When Hf2SiO in P63/mmc (+0.5% biaxial strain in the (0001) plane) is calculated with HSE06, the theoretical band gap is 0.00 eV.

We ran PBEsol on orthorhombic Cd₃Zn₂SSe₄ in No. 44 (-0.75% biaxial strain parallel to (001)) and found that its theoretical band gap is 0.77 eV.

We ran PBEsol on Mg2Cd3S5 in I-4m2 and found that its theoretical band gap is 1.77 eV.

We ran HISS+SOC on orthorhombic Au₄ScHfMg₂Sr₂ in No. 21 and found that its theoretical band gap is 0.00 eV.

We ran r2SCAN on Sr4BiMoH4 in Cmmm and found that its theoretical band gap is 0.00 eV.

We ran r2SCAN0 on SiC in P-6m2 (at 1 GPa) and found that its theoretical band gap is 3.33 eV. Experiment gives SiC (hexagonal, P63mc) at ambient pressure a band gap of 3.26 eV.

We ran HSE06 on K2NaLiS2 in P-4m2 and found that its theoretical band gap is 3.94 eV.

When Ba2LiO2Br in R-3m (on the lattice of Sr2LiO2Br) is calculated with r2SCAN, the theoretical band gap is 3.61 eV.

When trigonal GeSi₂ in No. 156 (-2.4% [0001] uniaxial strain) is calculated with PBEsol, the theoretical band gap is 0.22 eV.

When orthorhombic Li₂KSb in No. 59 is calculated with r2SCAN, the theoretical band gap is 1.40 eV.

When trigonal ditantalum silicide in No. 164 (-2% biaxial strain parallel to (10-10)) is calculated with HISS, the theoretical band gap is 0.00 eV. Experiment gives unstrained Ta2Si (I4/mcm) a band gap of 0 eV (metallic, no gap).

We ran optB88-vdW+U on rhombohedral ZnIn2S4 in R3m (+1% biaxial strain in the (0001) plane) and found that its theoretical band gap is 0.32 eV. In the lab, unstrained ZnIn2S4 (R3m) shows a band gap of 2.86 eV (300 K, direct, allowed, optical).

We ran HSE06 on tetragonal RhRuSrP₂ in No. 119 and found that its theoretical band gap is 0.00 eV.

When tetragonal Zn₂CdCaTe₄ in No. 115 is calculated with PBE0, the theoretical band gap is 2.61 eV.

We ran LAK on tetragonal ordered W₀.₅Mo₀.₅Pt in No. 139 and found that its theoretical band gap is 0.00 eV.

We ran PBEsol+U on rhombohedral LiScS₂ in No. 160 and found that its theoretical band gap is 1.60 eV.

We ran HSEsol on monoclinic GePb₃C₃Sn in No. 8 and found that its theoretical band gap is 0.00 eV.

We ran HSE06 on monoclinic Sn₃CdZnO₈ in No. 8 and found that its theoretical band gap is 3.03 eV.

When B3 zinc(II) oxide (+3% [001] uniaxial strain) is calculated with HSE06, the theoretical band gap is 2.17 eV. When unstrained ZnO (zinc blende, F-43m) is measured, the band gap is 3.27 eV.

We ran r2SCAN on tetragonal ordered Ga₀.₂Al₀.₈P in No. 82 and found that its theoretical band gap is 1.92 eV.

We ran HSE06 on triclinic Pb₅Sn₃O₁₂ in No. 1 and found that its theoretical band gap is 1.69 eV.

We ran LDA on YZnPO in R-3m (+6.75% shear strain between [1-100] and [11-20]) and found that its theoretical band gap is 0.66 eV.

We ran rVV10 on monoclinic Pt₂SnHfSe₈ in No. 10 (-2.4% [100] uniaxial strain) (remark: doubtful: the gap is so narrow that the bands may be crossed or inverted) and found that its theoretical band gap is 0.12 eV.

We ran r2SCAN on monoclinic ordered In₂S₀.₅Se₂.₅ in No. 12 and found that its theoretical band gap is 0.00 eV.

We ran r2SCAN+SOC on L10 iron platinum in No. 123 (+2% [100] uniaxial strain) and found that its theoretical band gap is 0.00 eV.

When Ga4NP2Sb in P3m1 (+1% uniaxial strain along [1-100]) is calculated with HSE06, the theoretical band gap is 0.00 eV.

We ran HSE06 on HfRuCoZn in F-43m (on the lattice of HfRuCoAl) and found that its theoretical band gap is 0.00 eV.

When Ag2AuTlTiS4 in P-42m is calculated with PBEsol, the theoretical band gap is 1.20 eV.

We ran HISS on Mg3Zn4O7 in R3m (+2% biaxial strain in the (0001) plane) and found that its theoretical band gap is 3.84 eV.

When hexagonal Ga₂CuAuO₄ in No. 187 (pressurized to 4 GPa) is calculated with HSE06, the theoretical band gap is 1.51 eV.

When 1T-NbTe2 in P-3m1 (at 2 GPa) is calculated with PBEsol+DMFT, the theoretical band gap is 0.00 eV. In the lab, NbTe2 (C2/m) at ambient pressure shows a band gap of 0 eV (a metal, no gap).

When HgSe in P42/mnm is calculated with HSEsol, the theoretical band gap is 0.00 eV. Measurements on HgSe (F-43m) find a band gap of 0.0 eV (zero-gap material).